Simulation summary

Ga6 Y1 (101) (P4/nbm, #125), 9.2 Å thick film | LDA | electronic density of states near the Fermi level (within about 0.2 eV) 0.427 states/eV per atom
Pd2 Pt1 Zn3 Zr3 (P-62m, #189) | PBEsol | compression modulus 145 GPa
Ga3 In1 N4 (P3m1, #156), Cd_Ga (site 3 of 6), 1-in-18 replacement | HSE06 | calculated largest energy gap near the Fermi level 1.741 eV | calculated ε(lowest unoccupied) − ε(highest occupied) 0.000 eV [lab value: Ga3 In1 N4 (alloy, P63mc): band gap = 2.55 eV (film, 105 nm, 295 K, optical transmission)]
As1 Nb1 O4 (P-1, #2), Ni_As, 1-in-6 replacement | r2SCAN+rVV10 | net spin magnetic moment per cell 3 μB | highest spin moment of any atom 1.660 μB
Cd4 O1 Se3 (Pmn21, #31) | PBEsol | average volume per atom 25 Å^3/atom
Ag1 Ca1 Ga4 (110) (C2/m, #12), 10.2 Å thick film | r2SCAN | surface energy per unit area 0.7 J/m^2
InGa3Te2Se2 (R3m), neutral Se vacancy (site 1 of 2), 32-atom cell, from the pure elements | HSE06+D3(BJ) (remark: doubtful: it includes the strain energy of another functional's geometry) | ΔEf 3.0 eV
L12 Fe3Ge, Bi_Fe, x_Bi = 4.17% | r2SCAN | a-axis lattice constant 3.726 Å | average bond length at the dopant site (12 nearest neighbors) 2.779 Å | relative change in volume per atom 4.965 %
Ga4 In1 Sb5 (Imm2, #44) | r2SCAN | E_onset (α = 10 μm⁻¹) 1.547 eV | reflectance R at λ = 589 nm 42.85 % | index of refraction n for 193 nm light 0.809 | k at 193 nm 2.295
La3Pd8Cu (Cm), neutral Pd vacancy (site 1 of 4), 36-atom cell, from the pure elements | PBEsol | ΔEf 1.5 eV
Sc5GaTe4 (I4/m) | PBEsol (remark: without LO-TO splitting) | highest optical phonon frequency at Γ 235 cm-1
As1 Te1 U1 (P4/nmm, #129), P_Te, 1-in-8 replacement | PBEsol | a-axis lattice constant 4.035 Å | lattice constant c 8.613 Å | average bond length at the dopant site (5 nearest neighbors) 2.949 Å | relative change in volume per atom -2.279 %
Si2 Y3 (P4/mbm, #127), Al_Si, x_Al = 6.25% | MS-PBEl | electronic density of states near the Fermi level (within about 0.4 eV) 0.765 states/eV per atom
Y5S7 (C2/m), Br substituting for S (site 2 of 4), 1 in 21 | PBEsol | electronic density of states near the Fermi level (within about 0.4 eV) 0.239 states/eV per atom
Cd5OS4 (I-4m2), (100) surface, 8.1 Å film | LDA (remark: doubtful: the cells may differ in a second way, such as a distortion that only some of them made, so their differences needn't come from the stated change) | VBM depth below vacuum 5.9 eV
Sn7Ge4Si (P3m1), neutral Si-on-Ge antisite (site 1 of 4), 36-atom cell | r2SCAN | mean outward relaxation of the nearest neighbours around the defect -0.049 Å | greatest distance moved by any host atom 0.051 Å